1. AgGaTe2 (R-3m, no. 166): r2SCAN meta-GGA formation energy per atom -0.2 eV atom⁻¹; vs experimental value: AgGaTe2 (I-42d): formation enthalpy -140.2 kJ/mol
2. alpha-SnSe (Pnma, no. 62), +6.75% shear, axes [010] and [100]: optB88-vdW (remark: without LO-TO splitting) ω_max(Γ) 176 cm^-1
3. Rb2NaRhI4Br2 (C2/m, no. 12): DFT (PBEsol) theoretical energy gap 1.3 eV
4. LiNbOsPb (F-43m, no. 216): N12 (remark: doubtful) static dielectric constant κ 48
5. MgNiP (I4/mmm, no. 139): DFT-LDA formation energy per atom -0.6 eV atom⁻¹
6. NbCo3Al2 (P4/mmm, no. 123), at p = 10 GPa: HSE06 hybrid DFT theoretical energy gap 0.0 eV
7. β-Mg2Si, ε_biax = -2% in the (111) plane: r²SCAN0 mean atomic volume 20 A^3/atom; vs experimental value: unstrained Mg2Si (Fm-3m): volume 21.22 Å³/atom (diffraction)
8. Sr2Sb2O2S3 (C2/m), +1.2% biaxial strain in the (001) plane: DFT (PBEsol) (remark: without LO-TO splitting) ω_max(Γ) 618 cm^-1
9. BaFeSeO6 (P312, no. 149), with the lattice vectors of BaFeTeO6: PBEsol+SOC largest orbital moment magnitude on any atom 0.006 Bohr magnetons
10. Ta2Pt (P4/nmm): r2SCAN meta-GGA theoretical energy gap 0.0 eV
11. LaScO3 (Imma): DD-RSH-CAM theoretical energy gap 6.7 eV; vs experimental value: LaScO3 (Pnma): band gap 6.0 eV (onset of optical conductivity)
12. LaZrCo2Sn2 (P-3m1, no. 164): DFT (PBEsol) (remark: without LO-TO splitting) ω_max(Γ) 217 cm^-1
13. TiAl2 (P21/m, no. 11), with the lattice vectors of NiAl2: HSE06 hybrid DFT theoretical energy gap 0.0 eV
14. PNbO4 (Cmcm): r2SCAN meta-GGA (remark: doubtful) conduction-band effective mass 0.73 m_0
15. YSc3In2N6 (P3m1, no. 156), ε_biax = +1.5% in the (10-10) plane: r²SCAN+D3(BJ)-ATM+SOC mean atomic volume 13 A^3/atom
16. HgZnS2 (Cm, no. 8): r²SCAN+rVV10 conduction-band effective mass 0.11 m_0